Formula; Symmetry; Case; Theory; Remark; Result; experiment
TaWCo3Cu; R3m; -; DFT (PBEsol); -; average DOS within approximately ±0.2 eV of the Fermi level 1.285 states/eV per atom; -
rock-salt CsCl; Fm-3m; -; GW (G0W0 from PBE); -; computed direct gap E_g,dir 7.581 eV; CsCl (Pm-3m): band gap = 8.3 eV
rhombohedral CGe3; R3m; -; DFT (PBE); -; volume per atom 17.9 A^3/atom; -
Cd3SSeTe; Cm; -; DFT (PBE); -; volume per atom 30.5 A^3/atom; -
CuAl2-type CrSb2; -; AFM, alternating (100) planes; DFT (PBEsol); -; volume per atom 19.0 A^3/atom; CrSb2 (Pnnm): volume = 22.59 Å³/atom (diffraction)
chalcopyrite CuGaTe2; -; (001) biaxial strain, ε_∥ = +1.6%, ε_⊥ = 0; PW91; -; computed band gap 0.00 eV; unstrained CuGaTe2 (chalcopyrite, I-42d): band gap = 1.2 eV (300 K)
trigonal Cd5MgS3Se3; P3m1; biaxially strained by -1% in the (0001) plane; DFT (PBE); -; computed band gap 0.81 eV; -
VNbSi4; C2/m; -; DFT (r2SCAN); -; formation energy per atom -0.38 eV atom⁻¹; -
rutile IrO2; -; biaxially strained by +0.75% in the (001) plane; MACE-MPA-0 (machine-learned potential); -; "elastic strain energy 1.459 meV/atom; avg. in-plane stress (+ = tension) 2.763 GPa"; -
hexagonal Ni2In; P63/mmc; at 4 GPa; DFT (PBEsol); doubtful; average DOS within approximately ±0.2 eV of the Fermi level 0.637 states/eV per atom; -
orthorhombic O4TiZr; Pmn21; biaxially strained by +1% in the (001) plane; DFT (PBE); -; "elastic strain energy 1.059 meV/atom; avg. in-plane stress (+ = tension) 0.888 GPa"; -
B2 CoSi; -; biaxially strained by +3.6% in the (111) plane; DFT (PBE); -; volume per atom 11.2 A^3/atom; -
orthorhombic CrO6Se; Pmma; -; DFT (r2SCAN); doubtful: it includes the strain energy of another functional's geometry; formation energy per atom -0.64 eV atom⁻¹; -
orthorhombic Br2Cs4FH; Cmmm; biaxially strained by -1.2% in the (010) plane; DFT (PBE); -; "d_max from Cs to its first coordination shell 3.051 angstrom; ε_⊥ (normal to the (010) plane) 0.999 %"; -
trigonal MgO2Zn; P3m1; P3m1-type order, 38% pairs of dissimilar atoms; DFT (r2SCAN); doubtful: it includes the strain energy of another functional's geometry; formation energy per atom -2.29 eV atom⁻¹; -
Ni12Ga3Sn; P4/mmm; -; DFT (PBE); -; largest on-site spin moment 0.300 μ_B; -